Calculated properties

Within GGA-PBEsol, Al3AsP2(11-20) surface in P3m1 (9.8 Å film) is found to have a theoretical Eg of 0.81 eV.
ilmenite-type CaO3Sn was studied in r²SCAN, where its theoretical Eg equals 3.74 eV. Experimentally, CaO3Sn (R-3) has a band gap of 4.4 eV (powder, optical absorption).
Within PW91, Na4H3F in Pm-3m is found to have a theoretical Eg of 3.87 eV.
1T-Se2Sn in P-3m1 was studied in GGA-PBE, where its theoretical Eg equals 0.31 eV. As measured, it has a band gap of 1.0 eV (1T layered hexagonal (trigonal), optical absorption).
Within GGA-PBEsol, CdCuGe(010) surface in Ima2 (9.5 Å film) is found to have a theoretical Eg of 0.00 eV.
Within r²SCAN, a slab cut parallel to the (100) plane of Ag2NiSn (about 9 Å thick (on the ordered crystal's own axes), with Cu for the outermost Ni) is found to have a theoretical Eg of 0.00 eV.
β-N4Si3(0001) surface in P63/m (7.3 Å film) was studied in GGA-PBE, where its theoretical Eg equals 1.95 eV. In the lab, bulk N4Si3 (amorphous) shows a band gap of 5.0 eV (298 K).
Within GGA-PBEsol, Ge2Si2TaTi in C2 is found to have a theoretical Eg of 0.00 eV.
Within r²SCAN, fcc Cu(311) surface (10.8 Å film) is found to have a theoretical Eg of 0.00 eV. As measured, bulk Cu (Fm-3m) has a band gap of 0 eV (a metal, no gap).
NiRuSi in P-62m was studied in GGA-PBEsol, where its theoretical Eg equals 0.00 eV.
thortveitite-type Lu2O7Si2(110) surface (10.6 Å film) was studied in HSE06, where its theoretical Eg equals 5.77 eV. When bulk Lu2O7Si2 (C2/m) is measured, the optical gap is 7.15 eV (10 K, exciton peak in synchrotron VUV luminescence excitation).
rutile (O2Ti) was studied in PBEsol+U, where its theoretical Eg equals 2.11 eV. Experimentally, it has a band gap of 3.0 eV (rutile, bulk).
Within HSE06, the (11-20) surface of TiSi3C4 in P3m1 (7.8 Å film) is found to have a theoretical Eg of 1.58 eV.
Within GGA-PBEsol, AlAsBSb in R3m is found to have a theoretical Eg of 0.62 eV.
Within GW (G0W0@PBE), rocksalt FNa in Fm-3m is found to have a theoretical Eg of 10.43 eV. As measured, it has a band gap of 11.5 eV.
N3NbTi2(001) surface in I4/mmm (12.8 Å film) was studied in GGA-PBE, where its theoretical Eg equals 0.00 eV.
Within GGA-PBEsol, ordered Ba1.5Sr1.5PbO in P-4m2 is found to have a theoretical Eg of 0.00 eV.
ordered W0.75Mo0.25SeTe0.25S0.75 in Pm was studied in PBE+D3(BJ), where its theoretical Eg equals 0.68 eV.
GeMgN2(11-20) surface in P3m1 (8.0 Å film) was studied in GGA-PBE, where its theoretical Eg equals 0.76 eV. Experimentally, GeMgN2 (Pna21) has a band gap of 4.28 eV (film, optical transmittance).
A free-standing 2D crystal of AlGa2In3Se6 was studied in HSE06@PBE, where its theoretical Eg equals 2.22 eV.
Within PBE+D3, ordered Mg0.25Zn0.75O(010) surface in Amm2 (7.9 Å film) (remark: doubtful: the gap is so narrow that the bands may be crossed or inverted) is found to have a theoretical Eg of 0.08 eV. Measurements on Mg0.25Zn0.75O (alloy, wurtzite, P63mc) find a band gap of 3.8 eV (film, 300 K, optical absorption).
elpasolite-type AgCs2F6In(110) surface (12.7 Å film) was studied in GLLB-SC, where its theoretical Eg equals 5.29 eV.
Within r²SCAN, C3Si in Cm is found to have a theoretical Eg of 1.80 eV.
Within HSE03, I4La3O4Y in I4mm is found to have a theoretical Eg of 4.37 eV.